Calculated properties

ReNi7 (Fm-3m, no. 225) by HSE06 (remark: doubtful: the cells may be in different spin or electronic states, so their differences needn't come from the stated change) => density of states within about 0.2 eV of the Fermi level 0.216 states/eV per atom, spin polarisation near the Fermi level 80.48 %, largest spin moment on one atom 1.390 μB
TaTi2Cr4Mo (Pmmm, no. 47) by HSE06 => volume 13.7 Å³ per atom
ordered NaBr0.5I0.5, two-dimensional structure, fixed Ag2BrI cell by PBEsol (remark: doubtful) => electron affinity 2.81 eV
Fe2RuB3 (R32, no. 155) by PBEsol => density of states within about 0.2 eV of the Fermi level 0.380 states/eV per atom, shear modulus (Hill average) 179.2 GPa, Young's modulus (Hill average) 452.0 GPa, elastic constant C11 499.0 GPa, elastic constant C12 194.3 GPa, elastic constant C13 199.1 GPa
NbPt2S4Te2 (C2/m), on the lattice of VPt2S4Te2 by MVS => theoretical band gap 0.00 eV
Ba2PbTiO6 (Fm-3m, no. 225) by PBEsol => volume 14.0 Å³ per atom
C18H14O2S2 (P-1, no. 2) by r2SCAN+D3(BJ) => volume 10.2 Å³ per atom [observed: volume 10.94 Å³/atom (293 K, diffraction)]
Pb3SnSeTe2S (Pmm2, no. 25), (001) plane strained biaxially by -0.8% by HSE06 (remark: doubtful: the cell may not be fully relaxed) => lattice constant c 8.903 Å, density 7.547 g/cm³, mean distance to the nearest neighbour 3.032 Å, shortest distance from Se to its first shell of neighbours 2.978 Å, longest distance from Se to its first shell of neighbours 3.133 Å, strain normal to the (001) plane 0.196 %